Calculated properties

We ran DFT (PBE) on tetragonal ReGa2Sn in P42/mnm, tetragonal and found that its average volume per atom is 20 Å³/atom. We ran GW (G₀W₀@r2SCAN) on orthorhombic BaSi2O5 (barium disilicate) in Pnma, orthorhombic (start: r²SCAN) and found that its calculated energy band gap is 8.0 eV. When monoclinic TlNbO4 in P2/c, monoclinic is calculated with an optimally tuned hybrid (PBE-based), the tuned amount of Fock exchange in the short range is 19.7 % and the spread of the Wannier function used for tuning is 1.10 Å². We ran r2SCAN+U+rVV10 on tetragonal Cs2CoCl5 in P4/mmm, tetragonal and found that its formation enthalpy is -1.6 eV/atom. When orthorhombic BaLaScO4 in Cmc21, orthorhombic is calculated with DFT (PBE), the calculated energy band gap is 3.7 eV. When Sr2CrOsO6 in R-3 is calculated with PBE+U, the maximum local moment m_max is 2.30 Bohr magnetons, the magnetization is 0.00 T and the energy advantage of parallel spin alignment over the best alternative arrangement is -206 meV per magnetic atom. Experiment gives it an ordered moment of 2.03 μB (for Cr, 2 K, neutron powder diffraction) and a saturation moment per atom of 0.022 μB (polycrystal, 4.5 K, vibrating-sample magnetometry up to 35 T). We ran DFT (r2SCAN) on monoclinic FeGe3O7(OH) in Pm, monoclinic and found that its shear elastic modulus is 128 GPa and its modulus of elasticity is 319 GPa. When rhombohedral Co3Ni3Pt2 in R-3m, rhombohedral is calculated with DFT (PBE), the formation enthalpy is -0.1 eV/atom.